Computed values

With GGA-PBE, we obtain for rutile zinc fluoride a volume of 12 Å³/atom. In experiments on it, the volume is 11.55 Å³/atom (diffraction).